Calculations on W4B3 [#12] with r²SCAN yield a G-modulus of 159 GPa, an E-modulus of 412 GPa, a Poisson coefficient of 0.29, a volumetric mass density of 15.8 g/cc, an incompressibility K of 331 GPa and a universal elastic anisotropy index of 0.58.
Calculations on Na2MnSiO4 [Pc] with r²SCAN+U yield a G-modulus of 29.9 GPa, an E-modulus of 79.6 GPa, a Poisson coefficient of 0.33, a volumetric mass density of 3.06 g/cc, an incompressibility K of 78.3 GPa and a universal elastic anisotropy index of 0.44.
Calculations on Y(SeO4)F [#12] with r²SCAN yield a G-modulus of 30.5 GPa, an E-modulus of 80.6 GPa, a Poisson coefficient of 0.32, a volumetric mass density of 4.04 g/cc, an incompressibility K of 73.8 GPa and a universal elastic anisotropy index of 2.6.
Calculations on CrFeCo2 [P4/mmm] with r²SCAN yield a G-modulus of 101 GPa, an E-modulus of 251 GPa, a Poisson coefficient of 0.24, a volumetric mass density of 8.21 g/cc, an incompressibility K of 162 GPa and a universal elastic anisotropy index of 1.7.
With r²SCAN+rVV10, we obtain for AlCrSe3 [#36] a G-modulus of 21.5 GPa, an E-modulus of 54.8 GPa, a Poisson coefficient of 0.27, a volumetric mass density of 4.68 g/cc, an incompressibility K of 34.1 GPa and a universal elastic anisotropy index of 3.9.
With r²SCAN, we obtain for Hf2ZrSn [#63] a G-modulus of 55.6 GPa, an E-modulus of 142 GPa, a Poisson coefficient of 0.28, a volumetric mass density of 10.3 g/cc, an incompressibility K of 107 GPa and a universal elastic anisotropy index of 1.0.
With r²SCAN, we obtain for AgAsSeS [#6] a G-modulus of 14.5 GPa, an E-modulus of 38.8 GPa, a Poisson coefficient of 0.34, a volumetric mass density of 5.48 g/cc, an incompressibility K of 37.6 GPa and a universal elastic anisotropy index of 1.0.
Calculations on Sc4RhPt2Ag [R-3m] with r²SCAN yield a G-modulus of 48.2 GPa, an E-modulus of 129 GPa, a Poisson coefficient of 0.34, a volumetric mass density of 9.07 g/cc, an incompressibility K of 133 GPa and a universal elastic anisotropy index of 0.07.
Calculations on MnAuAl [#194] with r²SCAN yield a G-modulus of 55.5 GPa, an E-modulus of 144 GPa, a Poisson coefficient of 0.30, a volumetric mass density of 9.74 g/cc, an incompressibility K of 118 GPa and a universal elastic anisotropy index of 0.26.
With r²SCAN, we obtain for Sr5Ga2Sb [#140] a G-modulus of 18.9 GPa, an E-modulus of 46.5 GPa, a Poisson coefficient of 0.23, a volumetric mass density of 4.14 g/cc, an incompressibility K of 28.7 GPa and a universal elastic anisotropy index of 0.61.
With r²SCAN, we obtain for Pd2OCl2 [#141] a G-modulus of 13.2 GPa, an E-modulus of 36.7 GPa, a Poisson coefficient of 0.39, a volumetric mass density of 4.97 g/cc, an incompressibility K of 54.4 GPa and a universal elastic anisotropy index of 3.2.
Calculations on C18H20N4 [#2] with r²SCAN+rVV10 yield a G-modulus of 4.6 GPa, an E-modulus of 12.1 GPa, a Poisson coefficient of 0.32, a volumetric mass density of 1.32 g/cc, an incompressibility K of 9.8 GPa and a universal elastic anisotropy index of 5.8.
Calculations on Zr2Cu2Au [P4/mbm] with r²SCAN yield a G-modulus of 60.6 GPa, an E-modulus of 160 GPa, a Poisson coefficient of 0.32, a volumetric mass density of 9.85 g/cc, an incompressibility K of 145 GPa and a universal elastic anisotropy index of 0.41.
With r²SCAN, we obtain for Mg2CoSn [#194] a G-modulus of 45.3 GPa, an E-modulus of 112 GPa, a Poisson coefficient of 0.24, a volumetric mass density of 5.16 g/cc, an incompressibility K of 69.7 GPa and a universal elastic anisotropy index of 0.20.
Calculations on ScZr2Ga [#123] with r²SCAN yield a G-modulus of 42.8 GPa, an E-modulus of 110 GPa, a Poisson coefficient of 0.29, a volumetric mass density of 6.03 g/cc, an incompressibility K of 85.6 GPa and a universal elastic anisotropy index of 0.58.
With r²SCAN, we obtain for Ca2Ni2Zn3 [#12] a G-modulus of 32.0 GPa, an E-modulus of 82.6 GPa, a Poisson coefficient of 0.29, a volumetric mass density of 5.19 g/cc, an incompressibility K of 63.2 GPa and a universal elastic anisotropy index of 1.0.
With r²SCAN, we obtain for Nb5MnRu10B4 [P4/m] a G-modulus of 150 GPa, an E-modulus of 380 GPa, a Poisson coefficient of 0.27, a volumetric mass density of 10 g/cc, an incompressibility K of 275 GPa and a universal elastic anisotropy index of 0.03.
With r²SCAN+U, we obtain for BaCoSiO4 [#173] a G-modulus of 33.6 GPa, an E-modulus of 87.9 GPa, a Poisson coefficient of 0.31, a volumetric mass density of 4.58 g/cc, an incompressibility K of 76.0 GPa and a universal elastic anisotropy index of 0.17.
With r²SCAN, we obtain for CaMgAu2 [#166] a G-modulus of 23.4 GPa, an E-modulus of 60.4 GPa, a Poisson coefficient of 0.29, a volumetric mass density of 8.62 g/cc, an incompressibility K of 40.7 GPa and a universal elastic anisotropy index of 1.0.
Calculations on Zr3TaSe8 [#166] with r²SCAN+rVV10 yield a G-modulus of 19.9 GPa, an E-modulus of 50.5 GPa, a Poisson coefficient of 0.27, a volumetric mass density of 5.98 g/cc, an incompressibility K of 31.0 GPa and a universal elastic anisotropy index of 6.4.
Calculations on C5H6NO7V3 [#4] with r²SCAN+rVV10 yield a G-modulus of 11.5 GPa, an E-modulus of 30.0 GPa, a Poisson coefficient of 0.30, a volumetric mass density of 2.36 g/cc, an incompressibility K of 18.9 GPa and a universal elastic anisotropy index of 3.1.
With r²SCAN, we obtain for La4Mg7Ge6 [C2/m] a G-modulus of 45.1 GPa, an E-modulus of 109 GPa, a Poisson coefficient of 0.20, a volumetric mass density of 4.76 g/cc, an incompressibility K of 60.9 GPa and a universal elastic anisotropy index of 0.18.
With r²SCAN+rVV10, we obtain for C7H4O2SZn [C2/c] a G-modulus of 4.3 GPa, an E-modulus of 11.4 GPa, a Poisson coefficient of 0.33, a volumetric mass density of 2.07 g/cc, an incompressibility K of 10.4 GPa and a universal elastic anisotropy index of 5.2.
Calculations on MnNiPtAl [#119] with r²SCAN yield a G-modulus of 67.7 GPa, an E-modulus of 180 GPa, a Poisson coefficient of 0.33, a volumetric mass density of 10.4 g/cc, an incompressibility K of 173 GPa and a universal elastic anisotropy index of 2.3.
With r²SCAN+rVV10, we obtain for C6H8Cl2N4S2 [#14] a G-modulus of 8.2 GPa, an E-modulus of 21.3 GPa, a Poisson coefficient of 0.30, a volumetric mass density of 1.80 g/cc, an incompressibility K of 16.2 GPa and a universal elastic anisotropy index of 1.9.
Calculations on CN [#58] with r²SCAN yield a G-modulus of 350 GPa, an E-modulus of 794 GPa, a Poisson coefficient of 0.13, a volumetric mass density of 3.51 g/cc, an incompressibility K of 346 GPa and a universal elastic anisotropy index of 0.68. Experimentally, CN (Pnnm) has a bulk modulus of 365 GPa (single crystal, single-crystal XRD on decompression).
With r²SCAN, we obtain for CaIrPtGa2 [#129] a G-modulus of 34.6 GPa, an E-modulus of 95.1 GPa, a Poisson coefficient of 0.38, a volumetric mass density of 10.3 g/cc, an incompressibility K of 125 GPa and a universal elastic anisotropy index of 0.26.
With r²SCAN, we obtain for Ca2PtIn8 [#123] a G-modulus of 27.2 GPa, an E-modulus of 69.9 GPa, a Poisson coefficient of 0.29, a volumetric mass density of 7.39 g/cc, an incompressibility K of 54.3 GPa and a universal elastic anisotropy index of 0.08.
With r²SCAN, we obtain for Mg5Ni9P7 [#174] a G-modulus of 62.1 GPa, an E-modulus of 163 GPa, a Poisson coefficient of 0.31, a volumetric mass density of 5.36 g/cc, an incompressibility K of 144 GPa and a universal elastic anisotropy index of 0.11.
Calculations on GaBr2 [#52] with r²SCAN+rVV10 yield a G-modulus of 7.0 GPa, an E-modulus of 18.0 GPa, a Poisson coefficient of 0.28, a volumetric mass density of 4.15 g/cc, an incompressibility K of 13.9 GPa and a universal elastic anisotropy index of 0.36. In experiments on GaBr2 (phase not stated), the density is 3.46 g/cm³.
With r²SCAN, we obtain for Mg3PdAu2 [#123] a G-modulus of 36.2 GPa, an E-modulus of 96.4 GPa, a Poisson coefficient of 0.33, a volumetric mass density of 9.39 g/cc, an incompressibility K of 96.4 GPa and a universal elastic anisotropy index of 2.0.
With r²SCAN, we obtain for La2O2(SeO4) [#15] a G-modulus of 41.1 GPa, an E-modulus of 110 GPa, a Poisson coefficient of 0.33, a volumetric mass density of 5.81 g/cc, an incompressibility K of 109 GPa and a universal elastic anisotropy index of 0.68.